First-principles data

MoSbBr [P-6m2] (at a pressure of 2 GPa) was studied in PBE+D3(BJ), where its change in cell volume equals -3.607 %.

Within PBE, In4PAsSb2 [R3m] (-1% biaxial strain in the (0001) plane) is found to have a volume per atom of 31.7 Å³ per atom.

Within PBEsol, cubic perovskite BaTiO3 (-4.5% biaxial (110) strain at constant perpendicular cell length) is found to have a mean nearest-neighbour distance of 2.072 Å, a shortest Ti–X distance (X in the first shell) of 1.896 Å and a d_max from Ti to its first coordination shell of 1.942 Å.

Within PBEsol, ordered Cd0.5Hg0.5S [P-4m2] ([110], [001] shear strain component = +6.75%) is found to have a mean nearest-neighbour distance of 2.528 Å, a shortest Cd–X distance (X in the first shell) of 2.523 Å and a d_max from Cd to its first coordination shell of 2.538 Å.

cubic SrTiO3 [Pm-3m] (+1.6% uniaxial strain along [111], other dimensions held) was studied in PW91, where its theoretical smallest direct gap equals 2.160 eV. Experimentally, unstrained SrTiO3 (cubic perovskite, Pm-3m) has a smallest direct gap of 3.77 eV (single crystal, 300 K, spectroscopic ellipsometry).

Within SevenNet-0 (machine-learned potential), rock-salt CrN [Fm-3m] (remark: not the ground state) is found to have a volume per atom of 9.0 Å³ per atom. Experimentally, it has a volume of 8.92 Å³/atom (diffraction).

InAlO3 [Imma] was studied in PBEsol (remark: without LO-TO splitting), where its top zone-centre optical mode equals 715 cm^-1.

Within PBE, Ru3IrO8 [C2/m] is found to have a mean density of states in a window of roughly ±0.4 eV centred on E_F of 0.564 states/eV per atom.

Within PET-OMAD-S (machine-learned potential), Hf2ZrTiO8 [P-4m2] ((001)-plane biaxial strain: +0.8%) is found to have a volume per atom of 13.3 Å³ per atom.

Pt2LiIn [P4/mmm] (constrained to the Pt2CuIn lattice) was studied in PBEsol, where its mean density of states in a window of roughly ±0.2 eV centred on E_F equals 0.305 states/eV per atom, its average v_F equals 8.182 10⁵ m/s, its Drude plasma energy ħω_p averaged over directions equals 7.186 eV, its Drude plasma frequency for light polarized in the basal plane equals 6.794 eV, its Drude plasma energy ħω_p along the c axis equals 7.910 eV and its ρ_0λ averaged over transport directions equals 9.977 10⁻¹⁶ Ω m².

HfSnO4 [P-4m2] was studied in r²SCAN+SOC, where its lowest q = 0 optical phonon frequency ν_opt (minus sign if imaginary) equals -34.33 cm^-1.

AsI3 [R-3] (at 1 GPa) was studied in PBE0, where its theoretical VBM–CBM gap equals 3.25 eV. In experiments on AsI3 (R-3) at ambient pressure, the band gap is 2.08 eV (293 K, indirect, optical absorption).

Within r2SCAN, a free-standing 2D crystal of MoReSe4 is found to have a mean density of states in a window of roughly ±0.2 eV centred on E_F of 0.458 states/eV per atom.

Within rVV10, Sn3BrI5 [P3m1] (on the lattice of Ge3BrI5) is found to have a mean nearest-neighbour distance of 3.122 Å and an average of the 6 shortest interatomic distances from the Sn site of 3.133 Å.

CuBS2 [I-42d] (+2.4% biaxial strain in the (001) plane) was studied in PET-OMAD-S (machine-learned potential), where its energy relative to the unstrained structure equals 8.154 meV per atom and its average in-plane stress (tensile positive) equals 3.911 GPa.

Within MACE-MPA-0 (machine-learned potential), Ba2ZrRuO6 [C2/m] is found to have a bulk modulus B of 129 GPa.